Calculated properties

formula, symmetry, case, functional, remark, mean atomic volume [A^3/atom], experiment
ordered InTe₀.₅Se₀.₅, #160, -, DFT-LDA, -, 31.0, -
Ti₆BSi₂, #189, -, PET-OMAD-S (machine-learned potential), -, 14.3, volume = 14.86 Å³/atom (diffraction)
chalcopyrite CuBSe₂, -, -, GGA-PBEsol, -, 16.6, -
CuSn₄, #68, (001) plane strained biaxially by -2%, DFT-LDA, -, 22.3, -
MoSi2-type Au₂Al, -, -2% [001] uniaxial strain, PET-OMat-S (machine-learned potential), -, 16.7, -
PtNi₃Ge₂Si₂, #99, (001) plane strained biaxially by -1%, SevenNet-l3i5 (machine-learned potential), -, 13.2, -
PbGe₂SiO₈, #47, -, r²SCAN, -, 10.2, -
ordered EuTe₀.₅Se₀.₅, #166, -, SevenNet-0 (machine-learned potential), -, 32.3, -
Co₃Ir, #25, (001) plane strained biaxially by +3%, GGA-PBE, -, 12.4, -
CaLaPd₄Ge₄, #12, +1.5% [010] uniaxial strain, GGA-PBEsol, -, 18.9, -
TiTa, #65, +2.4% [100] uniaxial strain, CHGNet 0.3.0 (machine-learned potential), -, 17.7, -
SbBN₂, #156, external pressure of 4 GPa, PET-OMAD-S (machine-learned potential), -, 10.3, -
Hf₅CN₄, #12, -1% [010] uniaxial strain, PET-MAD-S 1.6 (machine-learned potential), -, 11.8, -
ordered MoSSe₀.₅Te₀.₅, #156, (0001) plane strained biaxially by -0.5%, rVV10, -, 20.9, -
gamma-tellurium dioxide, #19, -, GGA-PBE, -, 16.8, volume = 15.23 Å³/atom (diffraction)
Ti₂TaMo₃, #65, (001) plane strained biaxially by -1%, PET-OMAD-S (machine-learned potential), -, 15.6, -
bromine trifluoride (BrF₃), #36, -, DFT-LDA, doubtful: it relaxed to a cell whose proportions differ from the given one's by over 8%, 13.4, volume = 16.07 Å³/atom (diffraction)
δ3-molybdenum mononitride, -, -, DFT-LDA, -, 9.7, volume = 10.01 Å³/atom (diffraction)
Ta3Mo5Si8, Pmm2, -, GGA-PBE, -, 15.3, -
B₃Al₂Sb₅, #119, (001) plane strained biaxially by +0.5%, CHGNet 0.3.0 (machine-learned potential), doubtful: it relaxed to a cell whose proportions differ from the given one's by over 8%, 22.1, -
EuGa₂As₂, #10, -, PBE+U, -, 24.8, -
Ta₂WC₃, #164, -, r²SCAN, -, 10.9, -
Ruddlesden-Popper Sr2SnO4, I4/mmm, +1.5% biaxial strain in the (001) plane, rigid-ion Morse (force field), -, 15.3, -
BaBeTe₂, #166, -, MACE-MPA-0 (machine-learned potential), -, 29.7, -